[LAK] CaZn5O6 (P3m1): computed energy gap = 1.41 eV
[HSE06] K4NiPdS4 (C2/m), -3.6% biaxial strain parallel to (001): computed energy gap = 2.13 eV
[r2SCAN] Ge7Si2C (R3m), at 6 GPa: computed energy gap = 0.00 eV
[HSE06] Na2CdPb (Cmcm): computed energy gap = 0.00 eV
[HSE06] Ba4Hf3S10 (I4/mmm), +3.6% [100]/[001] shear strain: computed energy gap = 1.41 eV
[HSE06] Al6N5Sb (R3): computed energy gap = 2.24 eV
[evGW@r2SCAN] NbVO5 (P4/nmm), [001] axis strained uniaxially by +1%: computed energy gap = 4.08 eV
[SCAN] CaSb2O6 (P4/mmm): computed energy gap = 0.42 eV [experiment: CaSb2O6 (P-31m): band gap 5.0 eV (powder, optical)]
[HSE06] double perovskite Ba2ScNbO6 (Fm-3m): computed energy gap = 4.28 eV
[vdW-DF3-opt2] TaAgCu (P4/nmm), [100] axis strained uniaxially by -1.5%: computed energy gap = 0.00 eV
[LDA] AgHgInTe3 (Cm): computed energy gap = 0.00 eV
[HSE06] Pb2AlTaO6 (Fm-3m): computed energy gap = 3.78 eV
[LDA] TlF (Cmcm): computed energy gap = 1.96 eV
[HSE06] Cs2PdF3Br (Amm2), -2.25% biaxial strain in the (001) plane, other dimensions held: computed energy gap = 3.40 eV
[evGW0@r2SCAN] Ge2Sb2Se5 (Cm), [100] axis strained uniaxially by +0.5% (remark: doubtful: the gap is so narrow that the bands may be crossed or inverted): computed energy gap = 0.13 eV
[LDA] Hf3ZrC3N (Amm2): computed energy gap = 0.00 eV